Calculated properties

TiMo2AlCo8 in P3m1 by EAM (force field) → G<sub>VRH</sub> 53.59 GPa, isotropic Young's modulus in the Voigt–Reuss–Hill (VRH) scheme 143.9 GPa, stiffness matrix element C11 241.4 GPa, stiffness matrix element C12 114.0 GPa, stiffness matrix element C13 105.6 GPa, stiffness matrix element C33 238.5 GPa
CPb<sub>3</sub> in No. 115 by PET-MAD-S 1.6 (machine-learned potential) → G<sub>VRH</sub> 4.39 GPa, isotropic Young's modulus in the Voigt–Reuss–Hill (VRH) scheme 12.72 GPa, stiffness matrix element C11 43.18 GPa, stiffness matrix element C12 42.53 GPa, stiffness matrix element C13 33.94 GPa, stiffness matrix element C33 77.65 GPa
CaMgS<sub>2</sub> in No. 166 by MACE-MPA-0 (machine-learned potential) → G<sub>VRH</sub> 42.08 GPa, isotropic Young's modulus in the Voigt–Reuss–Hill (VRH) scheme 104.1 GPa, stiffness matrix element C11 118.5 GPa, stiffness matrix element C12 39.44 GPa, stiffness matrix element C13 37.85 GPa, stiffness matrix element C33 125.7 GPa
Nb2CSi in R-3m by PET-OMat-S (machine-learned potential) → G<sub>VRH</sub> 36.64 GPa, isotropic Young's modulus in the Voigt–Reuss–Hill (VRH) scheme 102.9 GPa, stiffness matrix element C11 250.6 GPa, stiffness matrix element C12 121.7 GPa, stiffness matrix element C13 164.3 GPa, stiffness matrix element C33 207.2 GPa
MgCo<sub>3</sub>O<sub>4</sub> in No. 156 by rigid-ion Morse (force field) (remark: not the ground state) → G<sub>VRH</sub> 32.64 GPa, isotropic Young's modulus in the Voigt–Reuss–Hill (VRH) scheme 89.62 GPa, stiffness matrix element C11 170.3 GPa, stiffness matrix element C12 109.2 GPa, stiffness matrix element C13 96.52 GPa, stiffness matrix element C33 129.6 GPa
InGaSn<sub>2</sub>O<sub>6</sub> in No. 146 by SevenNet-0 (machine-learned potential) → G<sub>VRH</sub> 45.38 GPa, isotropic Young's modulus in the Voigt–Reuss–Hill (VRH) scheme 122.8 GPa, stiffness matrix element C11 219.1 GPa, stiffness matrix element C12 129.9 GPa, stiffness matrix element C13 99.79 GPa, stiffness matrix element C33 177.3 GPa
Sr<sub>2</sub>ScNbO<sub>6</sub> in No. 123 by MACE-MPA-0 (machine-learned potential) → G<sub>VRH</sub> 84.20 GPa, isotropic Young's modulus in the Voigt–Reuss–Hill (VRH) scheme 212.1 GPa, stiffness matrix element C11 305.9 GPa, stiffness matrix element C12 74.44 GPa, stiffness matrix element C13 74.53 GPa, stiffness matrix element C33 268.2 GPa
calcium fluoride in No. 225 by PBEsol+D3(BJ) → G<sub>VRH</sub> 44.78 GPa, isotropic Young's modulus in the Voigt–Reuss–Hill (VRH) scheme 116.3 GPa, stiffness matrix element C11 174.7 GPa, stiffness matrix element C12 56.61 GPa, stiffness matrix element C44 37.18 GPa; vs lab value: shear modulus = 42.7 GPa (polycrystal, 298 K, Hill average computed from single-crystal elastic constants), Young's modulus = 110 GPa, C11 = 165 GPa (293 K), C12 = 46 GPa (293 K), C44 = 33.7 GPa (cubic, single crystal)
Ti4CrFe2Pt in R3m by SevenNet-0 (machine-learned potential) → G<sub>VRH</sub> 28.56 GPa, isotropic Young's modulus in the Voigt–Reuss–Hill (VRH) scheme 81.67 GPa, stiffness matrix element C11 242.7 GPa, stiffness matrix element C12 186.6 GPa, stiffness matrix element C13 173.8 GPa, stiffness matrix element C33 207.0 GPa
zinc-blende cadmium sulfide by revPBE+D3(BJ) → G<sub>VRH</sub> 13.74 GPa, isotropic Young's modulus in the Voigt–Reuss–Hill (VRH) scheme 38.29 GPa, stiffness matrix element C11 69.03 GPa, stiffness matrix element C12 55.17 GPa, stiffness matrix element C44 21.68 GPa; vs lab value: CdS (P63mc): Young's modulus = 45 GPa; CdS (hexagonal, P63mc): shear modulus = 15 GPa (293 K, polycrystal average from single-crystal data)
W<sub>4</sub>Mo<sub>3</sub>N<sub>7</sub> in No. 156 by PET-OMat-S (machine-learned potential) → G<sub>VRH</sub> 130.7 GPa, isotropic Young's modulus in the Voigt–Reuss–Hill (VRH) scheme 348.9 GPa, energy difference ΔE with respect to the P-6m2 arrangement having 21% dissimilar-atom pairs 0.579 meV/atom, VRH Poisson's ratio 0.335, longitudinal sound speed in the polycrystalline material 6.383 km/s, polycrystalline transverse sound velocity 3.179 km/s
PdAuAg<sub>2</sub> in No. 25 by PET-MAD-S 1.6 (machine-learned potential) → G<sub>VRH</sub> 34.44 GPa, isotropic Young's modulus in the Voigt–Reuss–Hill (VRH) scheme 94.05 GPa, VRH Poisson's ratio 0.365, longitudinal sound speed in the polycrystalline material 3.560 km/s, polycrystalline transverse sound velocity 1.640 km/s, Debye characteristic temperature from elastic data 214.7 K
K<sub>5</sub>RbS<sub>6</sub> in No. 38 by PET-OMAD-S (machine-learned potential) → G<sub>VRH</sub> 10.19 GPa, isotropic Young's modulus in the Voigt–Reuss–Hill (VRH) scheme 26.04 GPa
InGaNSb in No. 160 by MACE-MPA-0 (machine-learned potential) → G<sub>VRH</sub> 20.55 GPa, isotropic Young's modulus in the Voigt–Reuss–Hill (VRH) scheme 54.84 GPa, stiffness matrix element C11 79.51 GPa, stiffness matrix element C12 39.21 GPa, stiffness matrix element C13 39.73 GPa, stiffness matrix element C33 102.9 GPa
CdTiO<sub>2</sub>Te in No. 123 by MACE-MPA-0 (machine-learned potential) → G<sub>VRH</sub> 44.42 GPa, isotropic Young's modulus in the Voigt–Reuss–Hill (VRH) scheme 115.0 GPa, stiffness matrix element C11 286.1 GPa, stiffness matrix element C12 94.71 GPa, stiffness matrix element C13 18.80 GPa, stiffness matrix element C33 115.7 GPa
1T-HfSe2 in P-3m1 by rev-vdW-DF2 → G<sub>VRH</sub> 24.22 GPa, isotropic Young's modulus in the Voigt–Reuss–Hill (VRH) scheme 58.99 GPa, stiffness matrix element C11 120.0 GPa, stiffness matrix element C12 24.22 GPa, stiffness matrix element C13 9.16 GPa
zinc-blende SiGe in F-43m by rSCAN → G<sub>VRH</sub> 63.55 GPa, isotropic Young's modulus in the Voigt–Reuss–Hill (VRH) scheme 152.6 GPa, stiffness matrix element C11 149.0 GPa, stiffness matrix element C12 52.89 GPa, stiffness matrix element C44 76.61 GPa
V<sub>2</sub>TaWC<sub>4</sub> in No. 12 by PET-OMat-S (machine-learned potential) → G<sub>VRH</sub> 174.5 GPa, isotropic Young's modulus in the Voigt–Reuss–Hill (VRH) scheme 436.6 GPa, VRH Poisson's ratio 0.251, longitudinal sound speed in the polycrystalline material 7.008 km/s, polycrystalline transverse sound velocity 4.042 km/s, Debye characteristic temperature from elastic data 620.2 K
SrZrNi<sub>10</sub> in No. 191 by PET-OMat-S (machine-learned potential) → G<sub>VRH</sub> 67.56 GPa, isotropic Young's modulus in the Voigt–Reuss–Hill (VRH) scheme 175.6 GPa, stiffness matrix element C11 226.2 GPa, stiffness matrix element C12 108.0 GPa, stiffness matrix element C13 92.64 GPa, stiffness matrix element C33 279.0 GPa
Zn<sub>4</sub>SnSiO<sub>8</sub> in No. 216 by SevenNet-0+D3(BJ) (machine-learned potential) → G<sub>VRH</sub> 42.81 GPa, isotropic Young's modulus in the Voigt–Reuss–Hill (VRH) scheme 118.3 GPa, stiffness matrix element C11 202.9 GPa, stiffness matrix element C12 149.4 GPa, stiffness matrix element C44 58.69 GPa, VRH Poisson's ratio 0.382
wurtzite GaSb in P63mc by PET-MAD-S 1.6 (machine-learned potential) → G<sub>VRH</sub> 31.39 GPa, isotropic Young's modulus in the Voigt–Reuss–Hill (VRH) scheme 77.69 GPa, energy difference ΔE with respect to the zincblende phase 11.87 meV/atom; vs lab value: GaSb (zincblende, F-43m): shear modulus = 35.4 GPa (isotropic polycrystal average), Young's modulus = 88 GPa (isotropic polycrystal average)
AlNbO4 in P21 by SevenNet-l3i5 (machine-learned potential) → G<sub>VRH</sub> 86.73 GPa, isotropic Young's modulus in the Voigt–Reuss–Hill (VRH) scheme 227.6 GPa, VRH Poisson's ratio 0.312, longitudinal sound speed in the polycrystalline material 7.981 km/s, polycrystalline transverse sound velocity 4.171 km/s, Debye characteristic temperature from elastic data 640.4 K
SnSiO4 in Cmmm, on the lattice of SnGeO4 by GGA-PBE → G<sub>VRH</sub> 90.25 GPa, isotropic Young's modulus in the Voigt–Reuss–Hill (VRH) scheme 223.0 GPa, VRH Poisson's ratio 0.236, longitudinal sound speed in the polycrystalline material 7.064 km/s, polycrystalline transverse sound velocity 4.154 km/s
Pt<sub>3</sub>Pd<sub>5</sub>Si<sub>8</sub> in No. 8 by PET-OMat-S (machine-learned potential) → G<sub>VRH</sub> 62.96 GPa, isotropic Young's modulus in the Voigt–Reuss–Hill (VRH) scheme 166.2 GPa